DFT results

Crystal & Space group & System & experiment & Functional & Result \\
\hline
Bi3S4Cl & P21/m & - & - & r2SCAN, of the electrons alone, at long wavelengths & birefringence 0.703; optical index n 2.642 \\
trigonal S$_{8}$Ta$_{3}$Ti & P$\bar{3}$m1 & - & - & vdW-DF-cx & magnetization M 0.00 Bohr magnetons per atom \\
orthorhombic B$_{4}$MnRe & Pmmn & - & - & r2SCAN & magnetization M 0.00 Bohr magnetons per atom \\
cubic Ir$_{8}$Lu$_{3}$MgSc$_{4}$ & Pm$\bar{3}$m & - & - & phonons alone in r2SCAN, at 300 K & r2SCAN electron mean free path at 300 K 86.2 nm \\
orthorhombic In$_{4}$Se$_{3}$ & Pnnm & temperature: 300 & thermal conductivity = 0.84 W/(m K) (polycrystal, 323 K, less the electrons' part, laser flash) & Boltzmann equation in r2SCAN+rVV10 & Tr(κ$_{L}$)/3 at 300 K from DFT (r2SCAN) and the Boltzmann transport equation 0.84 W/(m·K); smallest eigenvalue of the κ$_{L}$ tensor at 300 K (r2SCAN-BTE) 0.55 W/(m·K); ratio of maximum to minimum directional lattice thermal conductivity at 300 K from the Boltzmann transport equation with the r2SCAN functional 2.26; mean relative phonon linewidth at 300 K (BTE, r2SCAN) 3.63 %; coherence fraction κ$_{C}$/(κ$_{P}$ + κ$_{C}$) at 300 K from r2SCAN BTE calculations 15.73 % \\
monoclinic Ag$_{6}$Ge$_{3}$P$_{12}$Si$_{4}$Sn$_{3}$ & Cm & - & - & r2SCAN+rVV10 & magnetization M 0.00 Bohr magnetons per atom \\
hexagonal B$_{6}$Y$_{2}$Zr (11$\bar{2}$6) & P6/mmm & - & - & r2SCAN & work function Φ 3.25 eV \\
MgCd2GeTe2Se2 & P3m1 & - & - & MPB, on r2SCAN+rVV10 with the gap of HSE06 & smallest centre-to-centre separation of a waveguide pair at λ = 1550 nm 893 nm \\
orthorhombic BiCs$_{2}$Sb & P2$_{1}$2$_{1}$2$_{1}$ & - & - & G₀W₀@r2SCAN (with r2SCAN's spin-orbit coupling added) & calculated lowest direct energy gap at the G0W0 level including spin–orbit interaction 1.12 eV; calculated offset of the smallest direct gap above the band gap in G0W0 with SOC 0.00 eV \\
SnGeTe2 & Pmc21 & - & - & r2SCAN+rVV10 & mass per unit volume 6.13 g/cm3; cohesive energy (E$_{coh}$) 3.27 eV atom⁻¹ \\
monoclinic B$_{6}$La$_{4}$O$_{15}$ & C2/c & - & - & r2SCAN & mass per unit volume 5.33 g/cm3; formation energy with respect to competing phases 23 meV/atom; cohesive energy (E$_{coh}$) 7.00 eV atom⁻¹ \\
rhombohedral MgNb$_{2}$O$_{12}$Ti$_{2}$Zn$_{2}$ & R$\bar{3}$ & - & - & HSE06 & atomic volume 10.9 Å3/atom \\
rhombohedral Ba$_{2}$O$_{6}$TeZr & R3m & - & - & r2SCAN & calculated direct band gap 2.57 eV \\
tetragonal C$_{3}$Pr$_{4}$Si$_{8}$W$_{8}$ & P4/mmm & - & - & Meep, on r2SCAN & extinction ratio of the wire-grid polarizer at 365 nm 37.8 dB; WGP transmittance T at λ = 365 nm 63 % \\
NaPd3Tl5 & C2/m & no spin & - & r2SCAN & mass per unit volume 10.42 g/cm3; cohesive energy (E$_{coh}$) 2.81 eV atom⁻¹; electronic DOS g(E$_{F}$) 0.447 per eV per atom \\
monoclinic ordered Hf$_{0.5}$Ti$_{0.5}$O$_{2}$ & C2/c & - & Hf0.5Ti0.5O2 (orthorhombic, Pbcn): refractive index = 2.08 (film, at 550 nm, as deposited, XPS Hf:Ti 0.48:0.52) & r2SCAN, of the electrons alone, at long wavelengths & birefringence 0.199; optical index n 2.332 \\